Computed values

Al4GeSb2Te [I-42m] by MACE-MPA-0 (machine-learned potential) → volume 28.6 Å³ per atom
Hf2AlSi2 [Immm] by DFT (PBEsol) → volume 16.4 Å³ per atom
NbZr2 [P6/mmm] by r²SCAN+D3(BJ)-ATM → volume 20.8 Å³ per atom
Ti4Ta4CrMo [P-1], -3.6% biaxial strain in the (001) plane by SOGGA11 → volume 16.7 Å³ per atom
Ti2Al3Ag3 [Pm] by AM05 (remark: doubtful: the cells may differ in a second way, such as a distortion that only some of them made, so their differences needn't come from the stated change) → volume 16.1 Å³ per atom
27R-SiC, -1.5% uniaxial strain along [1-100] by r2SCAN meta-GGA → volume 10.2 Å³ per atom; vs measured: unstrained SiC (27-layer polytype, R3m): volume 10.34 Å³/atom (diffraction)
MnAg2AuS4 [I-42m], -0.5% biaxial strain in the (001) plane by r2SCAN meta-GGA → volume 21.6 Å³ per atom
Zn2Cd4SeTe5 [P3m1], -1.5% biaxial strain in the (0001) plane by BEEF-vdW → volume 33.1 Å³ per atom
Sn7Ge6Si3 [Pm] by DFT-LDA → volume 25.8 Å³ per atom
CsNaH4N2 [Pm] by DFT (PBEsol) → volume 15.8 Å³ per atom
K2AgI2Br [Immm] by r2SCAN meta-GGA → volume 36.7 Å³ per atom
ScBr2I [P63/mmc] by r2SCAN meta-GGA → volume 32.9 Å³ per atom
brownmillerite-type Sr2In2O5, -2.4% biaxial strain in the (100) plane by r2SCAN meta-GGA → volume 15.2 Å³ per atom; vs measured: unstrained Sr2In2O5 (Ima2): volume 15.46 Å³/atom (diffraction)
HfSeTe [P3m1] by r²SCAN+D3(BJ) → volume 28.0 Å³ per atom
W3Ir [Pm-3n] by r2SCAN meta-GGA → volume 15.6 Å³ per atom
Ca2AgAl7 [P-4m2] by rev-vdW-DF2 → volume 20.7 Å³ per atom
SnSiGe2 [Pmm2] by HSEsol → volume 24.3 Å³ per atom
CsRbLa2O4 [P-6m2], +3% biaxial strain in the (0001) plane by SevenNet-0 (machine-learned potential) → volume 21.7 Å³ per atom
TaNiGa [F-43m], +2% biaxial strain in the (001) plane by B1WC → volume 15.5 Å³ per atom
ZrAu [Cmcm] by DFT (PBEsol) → volume 19.7 Å³ per atom
In2Au4AsBi [I4/mmm] by HISS (remark: doubtful: it relaxed to a cell whose proportions differ from the given one's by over 8%) → volume 22.5 Å³ per atom
Bi2Sb2S3 [R-3m] by rVV10 → volume 28.5 Å³ per atom
AuGeSeS2 [C2/m] by rVV10 → volume 23.9 Å³ per atom
CuF3 [R-3c], +1.2% biaxial strain in the (10-10) plane by PET-OMAD-S+D3(BJ) (machine-learned potential) → volume 11.7 Å³ per atom
Cu3Sc [I4/mmm] by HSE06 hybrid DFT → volume 14.4 Å³ per atom
PbSnSSe [R3m], -0.8% uniaxial strain along [1-100] by DFT (PBEsol) → volume 25.9 Å³ per atom
Mo2Ru4AgAl [R-3m], -3.6% uniaxial strain along [0001] by TM → volume 14.2 Å³ per atom
Ti2In [Cmcm], -0.75% biaxial strain in the (001) plane by PET-OMat-S (machine-learned potential) → volume 18.5 Å³ per atom
TaWAu8 [Cmmm] by r2SCAN meta-GGA → volume 17.2 Å³ per atom
Cu3AgGe2S4Te2 [P1] by r²SCAN+D3(BJ) → volume 21.5 Å³ per atom
In2Ga2AsSbP2 [Pm], at 0.5 GPa by HSE06 hybrid DFT → volume 25.5 Å³ per atom
Ga4BP4Sb [R3m], at 12 GPa by r2SCAN meta-GGA → volume 17.9 Å³ per atom